Computed values

palladium thiophosphate (Pd3P2S8) (No. 164) by r²SCAN => calculated largest energy gap near the Fermi level 1.574 eV, calculated gap between the highest occupied and lowest unoccupied levels 1.574 eV; vs measured: band gap = 2.0 eV (trigonal layered kagome, single crystal, optical transmittance)